Calculated properties

HSE predicts that KCu2TaS4 (#40) has a theoretical least direct gap of 3.07 eV.
r²SCAN predicts that Nb10O23 (C2/m) has a density of 4.74 g/cm³, an energy above competing phases of 8 meV/atom, a cohesive energy of 6.78 eV/atom and a states at Fermi level of 0.15 per eV per atom.
HSE predicts that LuV2O6 (#2) has a formation energy of -2.85 eV/atom.
r²SCAN predicts that K3AuO2 (#15) has a density of 4.19 g/cm³ and a cohesive energy of 3.08 eV/atom.
r²SCANh, of the electrons alone, at long wavelengths predicts that Ca2LaSbO6 (#14) has a refractive index of 1.908 and a birefringence of 0.042.
HSE gives CuGaO2 (copper gallium oxide) (#33) a theoretical band gap of 1.21 eV. Measurements on it find a band gap of 1.47 eV (powder, diffuse reflectance absorption edge).
RPBE predicts that TaPd10Cu4 (Immm) has an adsorption energy of O by RPBE of -0.57 eV, an adsorption energy of OH by RPBE of -0.93 eV and an adsorption energy of O less that of OH by RPBE of 0.36 eV.
r²SCAN predicts that ZnInF3 (#221) has a volume of 13.9 Å³/atom.
TDDFT on the F centre (PBE0, in an embedded cluster) predicts that orthorhombic barium fluoride (#62) has a mean energy of the F centre's absorption band by TDDFT of 3.20 eV, a photon energy of the lowest part of the F centre's band by TDDFT of 3.13 eV and a splitting of the F centre's band by TDDFT of 0.20 eV.
r²SCAN gives Li10Be3O8 (#13) a density of 2.11 g/cm³, an energy above competing phases of 19 meV/atom and a cohesive energy of 4.63 eV/atom.
r²SCAN gives Li3CuGa2Al2Ge8N16 (P1) a density of 5.15 g/cm³, an energy above competing phases of 13 meV/atom and a cohesive energy of 4.59 eV/atom.
r²SCAN gives L10 CoNi(001) (#123) a surface energy of 2.66 J/m2.